With PBEsol, we obtain for HfNbCrN3 [No. 156] (under uniaxial strain of -1% in the [0001] direction) a net magnetic moment μ of 0.36 μ_B/atom.
With r2SCAN, we obtain for LiSr2Co3O6 [No. 69] a net magnetic moment μ of 0.05 μ_B/atom.
With PBE+U, we obtain for mullite-type Bi2Fe2Al2O9 a net magnetic moment μ of 0.00 μ_B/atom.
With PBE, we obtain for PdNi3 [C2/m] (+2.4% uniaxial strain along [001]) a net magnetic moment μ of 0.59 μ_B/atom. Measurements on unstrained Ni0.75Pd0.25 (alloy, Fm-3m) find a saturation moment per atom of 0.59 μB.
With PBE+U, we obtain for Cs2Fe2Ta4O13 [No. 12] a net magnetic moment μ of 0.38 μ_B/atom.
With r²SCAN+rVV10, we obtain for Ba2FeNbO6 [No. 123] (under biaxial strain of -3% in the (110) plane, other dimensions fixed) (remark: not the ground state) a net magnetic moment μ of 0.47 μ_B/atom.
With vdW-DF-cx, we obtain for CrTaTe4 [No. 10] (moments aligned ferromagnetically) a net magnetic moment μ of 0.43 μ_B/atom.
Calculations on MnFe2Pd3 [No. 10] with LDA yield a net magnetic moment μ of 1.76 μ_B/atom.
With LDA, we obtain for Co3Pd2Ni2 [R3m] a net magnetic moment μ of 1.00 μ_B/atom.
Calculations on LaBiRu2O6 [No. 146] with PBE yield a net magnetic moment μ of 0.20 μ_B/atom.
With r2SCAN, we obtain for a nanosheet of AgCrP2Se6 a net magnetic moment μ of 0.30 μ_B/atom.
With PBE, we obtain for CrGa4 [C2/m] (-1% biaxial strain in the (001) plane) a net magnetic moment μ of 0.00 μ_B/atom.
Calculations on Pb2NbRuO6 [No. 123] with PBE yield a net magnetic moment μ of 0.11 μ_B/atom.
Calculations on Co2CuAl [No. 123] with revTPSS yield a net magnetic moment μ of 0.34 μ_B/atom.
With PBEsol, we obtain for TiV3O8 [P2/m] a net magnetic moment μ of 0.25 μ_B/atom.
With LDA, we obtain for TaRuCoPt [No. 99] (remark: doubtful) a net magnetic moment μ of 0.00 μ_B/atom.